C6H9F6NdO9 (P-1): calculated and measured properties

Volume: calculated: r²SCAN+rVV10 10.23 Å³/atom | experiment: 11.08 Å³/atom (293 K, diffraction)